KYMo2O8 (P422, no. 89) / r²SCAN / net magnetization 0.00 Bohr magnetons per atom
EuHfO3 (Imma, no. 74) / r²SCAN / volume per atom 13.6 Å^3/atom
YCuTe2 (P6_3mc, no. 186) / r²SCAN / net magnetization 0.00 Bohr magnetons per atom
NaCl-type ThN / linear response in PBEsol / total EPC strength 0.46
LiMnFe2O4 (P-1, no. 2) / r2SCAN+U / E_form -1.80 eV atom⁻¹
BaLaCuSe3 (Cmcm, no. 63) / HSE / calculated band gap 1.99 eV
Ba3Si4B4O17 (P1, no. 1) / G₀W₀@r2SCAN, before the exciton / one-shot GW bandgap before subtracting the exciton binding energy 8.59 eV
Na2CrCl4 (C2/m, no. 12) / r2SCAN+rVV10 / net magnetization 0.00 Bohr magnetons per atom
Ca4Hg3Fe2O10 (R-3m) / r2SCAN+U / largest atomic magnetic moment 3.70 Bohr magnetons / magnetisation μ0M 0.00 T / energy advantage of parallel spin alignment over the best alternative arrangement -102 meV per magnetic atom
Hg2ZnF6 (R-3, no. 148) / HSE / net magnetization 0.00 Bohr magnetons per atom
cubic MgZrF6 / r2SCAN0 / calculated minimum direct band gap 10.57 eV / mass per unit volume 3.05 g cm⁻³ / energy above the convex hull of competing phases -3 meV atom⁻¹
rhombohedral CuFeO2 / r2SCAN+rVV10 / calculated minimum direct band gap 0.76 eV
MnCo3N (Pm-3m, no. 221) / GGA-PBE / E_form -0.03 eV atom⁻¹
Ba3Hf2GeO9 (P-3m1, no. 164) / r2SCANh / net magnetization 0.00 Bohr magnetons per atom
MnVTe2 (R-3m, no. 166) / r2SCAN+rVV10 / mass per unit volume 6.31 g cm⁻³ / energy above the convex hull of competing phases 80 meV atom⁻¹ / cohesive energy (E_coh) 3.87 eV atom⁻¹
Lu2MgB4O10 (P21/c) / G₀W₀@r2SCAN / smallest direct quasiparticle gap from G0W0 on top of r2SCAN 8.29 eV / smallest vertical gap minus band gap by single-shot GW on r2SCAN orbitals 0.00 eV
KFeCoAs2 (P4/nmm, no. 129) / r²SCAN / net magnetization 0.00 Bohr magnetons per atom
EuTiTaO6 (Cm) / r²SCAN / mass per unit volume 6.65 g cm⁻³ / energy above the convex hull of competing phases 18 meV atom⁻¹ / cohesive energy (E_coh) 6.81 eV atom⁻¹
AuGaTe2 (I-42d, no. 122) / r²SCAN / net magnetization 0.00 Bohr magnetons per atom
Pb2MnF6 (C2/m) / r2SCAN+U / E_form -2.66 eV atom⁻¹
ordered W0.5Mo0.5O3 (R3, no. 146) / HSE / calculated minimum direct band gap 3.59 eV
ordered Li3Sb0.4As0.6 (C2/m, no. 12) / r2SCANh / volume per atom 15.6 Å^3/atom
KBa2InS4 (Cmc21) / r2SCAN+rVV10 / E_form -1.75 eV atom⁻¹
CsTlF3 (C2/m, no. 12) / r2SCAN+rVV10 / net magnetization 0.00 Bohr magnetons per atom
ZrSnF6 (P2/c, no. 13) / r2SCAN+rVV10 / volume per atom 13.4 Å^3/atom [experiment: volume 13.83 Å³/atom (295 K, diffraction)]
CoNb2O6 (C2/c, no. 15) / r2SCAN+U (remark: the magnetic order is undecided) / largest atomic magnetic moment 2.61 Bohr magnetons / magnetisation μ0M 0.33 T / energy advantage of parallel spin alignment over the best alternative arrangement 0.0 meV per magnetic atom
B3 CaS / r2SCAN+rVV10 / mass per unit volume 1.95 g cm⁻³ / cohesive energy (E_coh) 4.77 eV atom⁻¹ [experiment: CaS (Fm-3m): cohesive energy 925 kJ/mol (heats of formation); CaS (oldhamite, Fm-3m): density 2.58 g/cm³ (specific gravity)]
La2NiSb2 (P6_3/mmc, no. 194) / r²SCAN / incompressibility 72 GPa
LiVF3 (R3c) / GGA-PBE / mass per unit volume 3.37 g cm⁻³ / energy above the convex hull of competing phases 95 meV atom⁻¹ / cohesive energy (E_coh) 4.73 eV atom⁻¹
vaterite LuBO3 (C2/c, no. 15) / PBEsol ΔSCF, scaled to measurement / energy of the first 4f→5d absorption band of Ce³⁺ 3.47 eV / 5d-to-4f radiative transition energy of trivalent cerium 3.33 eV
CdZrF6 (R-3, no. 148) / r2SCAN+U / mass per unit volume 3.79 g cm⁻³ / energy above the convex hull of competing phases 28 meV atom⁻¹
LuCuS2 (P3m1, no. 156) / HSEsol / E_form -1.58 eV atom⁻¹